First-principles data

Stillinger-Weber (force field) gives rhombohedral ordered ZnS0.2Te0.8 (R3m, No. 160) (+3.38% [11-20]/[0001] shear strain) an E_strain of 2.190 meV/atom and a σ_shear of 0.783 GPa.

DFT (PBEsol) gives triclinic CaMgTl2BrCl5 (P1, No. 1) (pressurized to 4 GPa) a lowest Γ-point phonon frequency excluding acoustic modes (imaginary reported as negative) of 33.35 1/cm, an average high-frequency dielectric constant of 4.129 and an isotropically averaged refractive index n(λ → ∞) of 2.032.

BEEF-vdW gives tetragonal Ta2CrFe (P4/mmm, No. 123) a DOS near E_F (about ±0.2 eV) of 0.733 states/eV per atom, a mean magnitude of the group velocity on the Fermi surface of 2.640 10⁵ m/s, a spin polarisation near the Fermi level of 18.04 % and a maximum site-projected spin moment of 0.668 μB.

rVV10 predicts that triclinic In4Bi3SbS4 (P1, No. 1) has a bulk modulus K of 19 GPa.

r2SCAN meta-GGA predicts that trigonal Ti2PtAl3 (P3m1, No. 156) has a mass per unit volume of 6.362 g cm⁻³, an average nearest-neighbor distance of 2.705 Å, an a-axis lattice constant of 2.922 Å, a length of lattice vector c of 13.12 Å and an average distance from the Pt site to its 12 nearest neighbors of 2.771 Å.

DFT-LDA gives rhombohedral ordered Ga0.8Al0.2P (R3m, No. 160) a calculated minimum direct band gap of 1.641 eV.

r2SCAN meta-GGA predicts that rhombohedral Ba2TiSnS6 (R-3, No. 148) has a conduction-band effective mass of 1.41 m₀.

DFT (PBEsol) predicts that rhombohedral ordered Hg0.25Cd0.75S0.25Te0.75 (R3m, No. 160) has a V/N of 31.8 Å3/atom.

DFT (PBEsol) gives loellingite FeAs2 (pressurized to 2 GPa) a Debye temperature from elastic constants of 541.7 K. Experimentally, FeAs2 (Pnnm) at ambient pressure has a Debye temperature of 510 K (single crystal, calorimetric, specific heat).

DFT-LDA gives tetragonal ordered Ge0.2Si0.8 (I-4m2, No. 119) (remark: without LO-TO splitting) an ω_max(Γ) of 504 1/cm.

PET-OMat-S+D3(BJ) (machine-learned potential) gives cubic Mn2CoAl (F-43m, No. 216) (biaxial ε_∥ = +1.5%, (110) plane) (remark: without LO-TO splitting) an ω_max(Γ) of 378 1/cm.

HSE06 hybrid DFT gives orthorhombic TeO2 (Fdd2, No. 43) (remark: doubtful: it relaxed to a cell whose proportions differ from the given one's by over 8%) a calculated band gap E_g of 4.46 eV. In the lab, TeO2 (P41212) shows a band gap of 3.58 eV (powder, 295 K, diffuse reflectance).

DFT (PBEsol) predicts that Ca2Pd2Si (Immm) has a V/N of 20.3 Å3/atom.

rVV10 gives Zr3S5Te (P3m1) (at 6 GPa) a DOS near E_F (about ±0.2 eV) of 0.231 states/eV per atom.

r2SCAN meta-GGA gives valentinite (Sb2O3) a ΔE_f of -1.40 eV atom⁻¹. As measured, it has a formation enthalpy of -708.7 kJ/mol, or -1.469 eV/atom (298 K, assessed thermochemical value).

DFT (PBEsol) gives orthorhombic ordered Si0.5Ge0.125Sn0.375 (Pmm2, No. 25) (biaxial ε_∥ = -0.8%, (010) plane) (remark: without LO-TO splitting) an ω_max(Γ) of 428 1/cm.